DFT-PBEsol run on B1 sodium hydride, (001) biaxial strain, ε = +1% finished: theoretical VBM–CBM gap = 3.6 eV
DFT-PBE run on cubic Laves phase HfZn₂ finished: unit-cell parameter a = 7.349 Å, density = 10.35 g/cm3, mean nearest-neighbour distance = 2.748 Å [experiment: a = 7.32 Å (diffraction)]
DFT-PBE run on ordered In₀.₅Ga₀.₅Te (I4/mcm), +2.4% uniaxial deformation along [001] finished: atomic volume = 31 Å³ per atom
DFT-PBEsol run on Cu2 Se2 Tl1 (I4/mmm) finished: min. optical phonon freq. at Γ (imag. as negative) = 40.42 1/cm
MACE-MPA-0 (machine-learned potential) run on Hf4 Mo1 N5 (R3̄m) finished: min. optical phonon freq. at Γ (imag. as negative) = 70.67 1/cm
DFT-PBEsol run on monoclinic potassium hexachlorotellurate(IV) finished: ΔH_f = -1.3 eV/atom
DFT (LDA) run on Co1 Ni1 Si4 (P4/mmm) finished: ΔH_f = -0.6 eV/atom
SevenNet-0 (machine-learned potential) run on Cu3 Li1 Ni3 Sn1 (Amm2), -2.4% (100) biaxial strain, out-of-plane dimension fixed finished: E(ε) − E(0) = 14.45 meV per atom, average of the two in-plane principal stresses (tension taken as positive) = -8.431 GPa
DFT-PBEsol run on Mn1 Si2 W1 (Amm2) finished: atomic volume = 13 Å³ per atom
DFT-PBEsol run on copper monoxide (P4₂/mmc), in the unit cell of AgO finished: DOS within ~0.2 eV of E_F = 0.623 states/eV per atom, mean Fermi velocity ⟨v_F⟩ = 2.747 10⁵ m/s, c11 = 54.66 GPa, c12 = 17.68 GPa, c13 = -3.13 GPa, c33 = 139.6 GPa
DFT-PBE run on Cs1 Hg1 Sb1 (P6₃/mmc) finished: bulk elastic modulus = 19 GPa
DFT-PBE run on ordered NbAs₀.₂₅P₀.₇₅ (Cm), (100) biaxial strain, ε = -0.8% finished: atomic volume = 16 Å³ per atom
DFT-r2SCAN run on defect chalcopyrite cadmium selenogallate finished: ΔH_f = -0.7 eV/atom
MACE-MPA-0 (machine-learned potential) run on C1 Mn1 O1 Si1 (Cm), (001) biaxial strain, ε = +1.5% finished: E(ε) − E(0) = 4.235 meV per atom, average of the two in-plane principal stresses (tension taken as positive) = 3.672 GPa
r²SCAN+rVV10 run on C14 HfAl₂, (0001) biaxial strain, ε = -1.6% finished: DOS within ~0.4 eV of E_F = 0.295 states/eV per atom
PET-OMAD-S (machine-learned potential) run on Au3 In2 (P3̄m1) finished: ΔH_f = -0.2 eV/atom
DFT-PBE run on indium monobismuthide (R3̄m) (remark: doubtful) finished: mean Fermi velocity ⟨v_F⟩ = 11.65 10⁵ m/s
DFT-PBEsol run on Ag1 B2 Cu1 H8 (P3m1) finished: atomic volume = 9 Å³ per atom
r²SCAN+D3(BJ) run on Sn5MgO6 (P4mm), +0.8% biaxial strain in the (001) plane finished: average electron effective mass = 0.37 m₀
DFT (LDA) run on γ-titanium monoaluminide (P4/mmm), (100) biaxial strain, ε = -2.4% finished: DOS within ~0.2 eV of E_F = 0.834 states/eV per atom, mean Fermi velocity ⟨v_F⟩ = 3.952 10⁵ m/s, E(ε) − E(0) = 11.96 meV per atom, average of the two in-plane principal stresses (tension taken as positive) = -5.354 GPa
MACE-MPA-0 (machine-learned potential) run on BaGeF6 (R-3m), +1.6% biaxial strain in the (0001) plane finished: E(ε) − E(0) = 2.129 meV per atom, average of the two in-plane principal stresses (tension taken as positive) = 1.375 GPa
DFT-r2SCAN run on AlB2-type scandium diboride (remark: without LO-TO splitting) finished: maximum zone-center phonon frequency (no LO-TO splitting) = 754 1/cm
DFT-HSE06 run on brookite titanium(IV) oxide, +2.4% (001) biaxial strain, out-of-plane dimension fixed finished: theoretical lowest direct band-gap energy E_dir = 3.755 eV [experiment: unstrained TiO2 (brookite, Pbca): band gap 3.3 eV (approximate value)]
DFT-PBEsol run on ordered Sc₀.₈In₀.₂N (I4/m), (001) biaxial strain, ε = +2% finished: E(ε) − E(0) = 10.78 meV per atom, average of the two in-plane principal stresses (tension taken as positive) = 7.276 GPa